DFT results

compound  space group  case  theory  remark  result  experimental value
BiSBr  P21/m  sheet, 5 layers  HISS  -  theoretical Eg 2.40 eV  bulk BiSBr (Pnma): optical gap = 1.96 eV (optical absorption)
intermetallic Sr3Au2Sn2  #12  -  r²SCAN+D3(BJ)-ATM  -  density of states N(E) averaged over approximately EF ± 0.2 eV 0.410 states/eV per atom  -
ordered Cd0.5Zn0.5O  #3  Ga_Cd defect (site 2 of 2), 1 out of 6  PET-OMat-S (machine-learned potential)  -  substitution energy E_sub -1.19 eV  -
Mg6SSe5  P31m  -  PBEsol  -  elastic modulus C33 69.86 GPa; elastic modulus C44 14.29 GPa; highest Γ-point phonon frequency of the simulation cell 321.6 cm^-1; isotropic Poisson ratio (VRH) 0.362; longitudinal wave speed cL in a polycrystal 4.731 km/s; polycrystalline shear wave velocity 2.197 km/s  -
ordered In0.75Al0.25P0.25As0.75  #25  Ga_Al defect, 1 out of 4  HSE06  doubtful: it includes the strain energy of another functional's geometry  substitution energy E_sub 0.44 eV  -
calcium scandium gold telluride (CaScAuTe3)  #11  (010) surface plane, 10.3 Å slab  HISS  doubtful: it includes the strain energy of another functional's geometry  surface energy σ 0.58 J/m²  -
Sc2SbS  #62  (001) surface plane, 13.1 Å slab  r2SCAN  -  WF 2.43 eV  -
palladium gold bismuth antimonide (Pd3AuBi2Sb6)  #148  (0001) surface plane, 11.1 Å slab  LDA  doubtful: it includes the strain energy of another functional's geometry  surface energy σ 1.00 J/m²  -
6R-tantalum disulphide  #160  Lu_Ta defect (site 1 of 2), 1 out of 8  rev-vdW-DF2  doubtful: it includes the strain energy of another functional's geometry  substitution energy E_sub -1.24 eV  -
terbium titanium silicide (TbTiSi)  #129  -  PBEsol  -  length of lattice vector a 3.974 Å; lattice constant c 7.465 Å; D_calc 6.618 g/cc; ⟨dNN⟩ 2.750 Å; minimum atomic pair distance r_min 2.658 Å  a = 4.024, c = 7.574 Å (diffraction)
intermetallic Mg3La4Co2  #10  -  r2SCAN  -  length of lattice vector a 8.118 Å; b lattice parameter 3.729 Å; lattice constant c 8.914 Å  -
intermetallic Pd8ZnIn2  #12  (110) surface plane, 7.8 Å slab  r²SCAN+SOC  -  WF 4.47 eV  -
baddeleyite-type TaNO  -  (100) surface plane, 4.9 Å slab  HSEsol  -  theoretical minimum direct band gap 2.217 eV  bulk TaNO (P21/c): smallest direct gap = 2.67 eV (powder, optical)
Cs3RbNa2As2  P3m1  (11-20) surface, 5.4 Å film  WC  doubtful: it includes the strain energy of another functional's geometry  surface energy σ 0.26 J/m²  -
intermetallic Sc4RuZnGa2  #166  (10-10) surface plane, 5.3 Å slab  HSE06  -  theoretical Eg 0.00 eV  -
VTaO4  P2/c  -  MS-PBEl  -  maximum atom-resolved spin moment 1.844 μB  -
intermetallic Ta3MnRu2  -  thin (110)-oriented layer, thickness ≈ 9 Å, Ti substituted for the outermost Mn  HSE06  -  WF 4.43 eV  -
La4IrO7  C2/m  Ba substituting for La (8-fold site), 1 in 12  r2SCAN  doubtful: the k-points may have missed a band edge, or a crossing of bands  density of states N(E) averaged over approximately EF ± 0.4 eV 0.304 states/eV per atom  -
Ti5NbC2N4  #156  V_Ti^{×} defect (site 4 of 5), cell size N_atoms = 48  HSE06  doubtful: the cells may differ in a second way, such as a distortion that only some of them made, so their differences needn't come from the stated change  density of states N(E) averaged over approximately EF ± 0.4 eV 0.243 states/eV per atom  -
intermetallic HfRhNiSn  #216  -  PBEsol  without LO-TO splitting  top zone-centre optical mode 172 cm^-1  -
intermetallic V5Cu  #65  (010) surface plane, 18.0 Å slab  HSE06  -  WF 4.66 eV  -
ordered Hf0.5Zr0.5STe  #12  2D form, 1L  r²SCAN+D3(BJ)  -  WF 5.06 eV  -
intermetallic RhPd7  #225  -  HSEsol  -  density of states N(E) averaged over approximately EF ± 0.4 eV 1.163 states/eV per atom  -
ordered Zr0.5Ti0.5Te2  #10  -  r2SCAN  -  density of states N(E) averaged over approximately EF ± 0.4 eV 0.382 states/eV per atom  -
Ag11AuSn4  Pm  far pair  r2SCAN  doubtful  density of states N(E) averaged over approximately EF ± 0.4 eV 0.276 states/eV per atom  -
Ga2Al3PAs4  Imm2  neutral Al-on-As antisite (site 2 of 4), 30-atom cell  HSE06  doubtful: a hybrid seldom loses a moment, so this one has probably kept a false state from its start  theoretical largest spacing between adjacent energy levels near the Fermi level 1.051 eV; theoretical highest occupied to lowest unoccupied eigenvalue gap 0.000 eV; total spin magnetic moment of the cell 0.000 μB; maximum atom-resolved spin moment 0.000 μB  -
intermetallic W2Ru3Ir3  #187  Ta_W defect (site 1 of 2), 1 out of 6  r2SCAN  -  substitution energy E_sub -0.84 eV  -
ordered InP0.4Sb0.6  #71  (010) surface plane, 11.5 Å slab  r²SCAN+SOC  -  density of states N(E) averaged over approximately EF ± 0.2 eV 0.332 states/eV per atom  -
intermetallic Sc4AgZnGa2  #166  V_Sc^{×} defect (8-fold site), supercell size: 32 atoms, reference: pure elements  HSE06  doubtful: it includes the strain energy of another functional's geometry  E_f 1.91 eV  -
intermetallic Be12Au  #139  Cu_Au defect, 1 out of 4  r²SCAN-L  -  density of states N(E) averaged over approximately EF ± 0.4 eV 0.247 states/eV per atom  -
GeBiGaTe4  #12  2D form, 1L  LDA  -  density of states N(E) averaged over approximately EF ± 0.2 eV 0.321 states/eV per atom  -
PbGeSe2  #8  -  rVV10  -  Voigt–Reuss–Hill shear modulus 15.27 GPa; E_VRH 38.91 GPa; excess enthalpy over a mechanical mixture of R-3m GeSe and R-3m PbSe 27.59 meV/atom; isotropic Poisson ratio (VRH) 0.274  -